First-principles data

Crystal  Space group  Case  Theory  Remark  Result  measured
orthorhombic FeB  #62  biaxial ε_∥ = -1.5%, (001) plane  PBEsol  -  density of states within about 0.2 eV of the Fermi level 0.790 states/eV per atom; spin polarisation near the Fermi level -77.84 %; largest spin moment on one atom 1.141 μB; energy relative to the unstrained cell 6.027 meV/atom; mean in-plane stress, positive in tension -8.313 GPa  unstrained FeB (Pnma): ordered moment 1.1 μB (for Fe, 4 K, magnetisation)
AlSb  Pmmn  +1.6% biaxial strain in the (100) plane  WC  -  density of states within about 0.2 eV of the Fermi level 0.507 states/eV per atom; mean Fermi velocity 7.340 10⁵ m/s  -
ScRu  Pm-3m  on the lattice of TiRu  MS2  -  density of states within about 0.2 eV of the Fermi level 0.564 states/eV per atom; mean Fermi velocity 7.463 10⁵ m/s  -
orthorhombic Pb3Ga5  #21  in the Pb3Sn5 lattice  PBEsol  doubtful: a control may not isolate what it is meant to, or may not be quite as described  density of states within about 0.2 eV of the Fermi level 0.536 states/eV per atom  -
cubic Ca2CrReO6  #225  -  LDA (VWN)  doubtful  density of states within about 0.2 eV of the Fermi level 0.225 states/eV per atom; spin polarisation near the Fermi level -93.63 %; largest spin moment on one atom 1.944 μB  -
hexagonal MnTe  #194  (0001)-plane biaxial strain: +2%, cell clamped out of plane  AM05  doubtful  density of states within about 0.2 eV of the Fermi level 0.319 states/eV per atom  -
orthorhombic ordered Zr0.5Hf0.5Si  #59  -  PBEsol  -  density of states within about 0.2 eV of the Fermi level 0.419 states/eV per atom  -
antiperovskite Mn3PdN  Pm-3m  -  PBEsol  not the ground state  density of states within about 0.2 eV of the Fermi level 0.870 states/eV per atom; spin polarisation near the Fermi level 5.04 %; largest spin moment on one atom 2.768 μB; Drude plasma energy (mean over directions) 3.891 eV; resistivity times mean free path, ρλ (mean over directions) 10.94 10⁻¹⁶ Ω m²  -
orthorhombic ordered Hf0.5Ti0.5Si2  #38  -  PBEsol  -  density of states within about 0.2 eV of the Fermi level 0.233 states/eV per atom  -
Ni  Fm-3m  -  PBEsol  -  density of states within about 0.2 eV of the Fermi level 1.642 states/eV per atom; mean Fermi velocity 2.913 10⁵ m/s; spin polarisation near the Fermi level -79.47 %; shear modulus (Hill average) 109.0 GPa; Young's modulus (Hill average) 281.6 GPa; elastic constant C11 315.2 GPa  shear modulus 75 GPa (fcc), Young's modulus 199.5 GPa (soft), C11 248.1 GPa (single crystal, 300 K)
trigonal RhCo2  #164  biaxial ε_∥ = +2%, (0001) plane  PBE+rVV10L  -  density of states within about 0.2 eV of the Fermi level 1.150 states/eV per atom; spin polarisation near the Fermi level -8.10 %; largest spin moment on one atom 1.682 μB  -
InGaSbBi  R3m  +3% biaxial strain in the (10-10) plane  PBEsol  -  density of states within about 0.2 eV of the Fermi level 0.126 states/eV per atom; energy relative to the unstrained cell 12.16 meV/atom; mean in-plane stress, positive in tension 1.958 GPa  -
hexagonal Be  #194  biaxial ε_∥ = -0.8%, (0001) plane  AM05  -  density of states within about 0.2 eV of the Fermi level 0.065 states/eV per atom; energy relative to the unstrained cell 0.791 meV/atom; mean in-plane stress, positive in tension -3.079 GPa  -
cubic Pb3SiO  #221  -  r2SCAN  doubtful  density of states within about 0.2 eV of the Fermi level 0.196 states/eV per atom  -
monoclinic Hf2ZrTiSi4  #6  biaxial ε_∥ = -1.6%, (010) plane  revPBE  -  density of states within about 0.2 eV of the Fermi level 0.241 states/eV per atom  -
hexagonal Li2Pt  #194  -  rSCAN  -  density of states within about 0.2 eV of the Fermi level 0.130 states/eV per atom  -
cubic ScCd  #221  in the ScRu lattice  PBEsol  -  density of states within about 0.2 eV of the Fermi level 1.261 states/eV per atom; mean Fermi velocity 2.822 10⁵ m/s; Drude plasma energy (mean over directions) 4.796 eV; resistivity times mean free path, ρλ (mean over directions) 7.673 10⁻¹⁶ Ω m²  -
tetragonal TiN  #139  -  PBE  -  density of states within about 0.2 eV of the Fermi level 0.597 states/eV per atom; mean Fermi velocity 3.785 10⁵ m/s; spin polarisation near the Fermi level -1.62 %; largest spin moment on one atom 0.090 μB  -
rock-salt YP  Fm-3m  -  LAK  -  density of states within about 0.2 eV of the Fermi level 0.040 states/eV per atom  -
orthorhombic WRu4Ir  #38  [100] axis strained uniaxially by -1.2%  PBE  -  density of states within about 0.2 eV of the Fermi level 0.820 states/eV per atom  -
B2 RuAl  -  -  r2SCAN  -  density of states within about 0.2 eV of the Fermi level 0.746 states/eV per atom; mean Fermi velocity 5.872 10⁵ m/s  -
NaCl-type SnSb  -  -  WC  -  density of states within about 0.2 eV of the Fermi level 0.434 states/eV per atom; mean Fermi velocity 13.73 10⁵ m/s  -
CaCu5  P6/mmm  -  r2SCAN  -  density of states within about 0.2 eV of the Fermi level 0.402 states/eV per atom  -
cubic LiAg2  #227  -  revPBE  -  density of states within about 0.2 eV of the Fermi level 0.324 states/eV per atom  -
tetragonal RhNiAl2  #123  -  LDA  -  density of states within about 0.2 eV of the Fermi level 0.417 states/eV per atom; mean Fermi velocity 4.825 10⁵ m/s  -
FeSe  P4/nmm  +3% uniaxial strain along [110]  r2SCAN  doubtful  density of states within about 0.2 eV of the Fermi level 0.680 states/eV per atom; mean Fermi velocity 2.562 10⁵ m/s  -
rhombohedral ordered Sn0.25Si0.25Ge0.5  #160  -  PBE  -  density of states within about 0.2 eV of the Fermi level 0.055 states/eV per atom  -
InGaAsSb  P3m1  -  PBE+D3(BJ)  -  density of states within about 0.2 eV of the Fermi level 0.094 states/eV per atom  -
Cu  -  -  PBEsol  -  density of states within about 0.2 eV of the Fermi level 0.285 states/eV per atom; mean Fermi velocity 11.34 10⁵ m/s; Young's modulus (Hill average) 168.9 GPa; elastic constant C11 216.2 GPa; elastic constant C44 101.9 GPa  Young's modulus 117 GPa (bulk material), C11 168.4 GPa (fcc), C44 75.6 GPa (fcc, single crystal, 298 K)
MoFe2B4  Immm  -  PBE  -  density of states within about 0.2 eV of the Fermi level 0.527 states/eV per atom; spin polarisation near the Fermi level -63.67 %; largest spin moment on one atom 0.711 μB  -
CuAuO2  P-3m1  -  PBE  -  density of states within about 0.2 eV of the Fermi level 0.925 states/eV per atom; mean Fermi velocity 2.147 10⁵ m/s  -
cubic perovskite SrRuO3  -  -  LDA  -  density of states within about 0.2 eV of the Fermi level 0.727 states/eV per atom; spin polarisation near the Fermi level 10.35 %; largest spin moment on one atom 0.741 μB  SrRuO3 (perovskite, Pnma): ordered moment 1.4 μB (for Ru, neutron diffraction)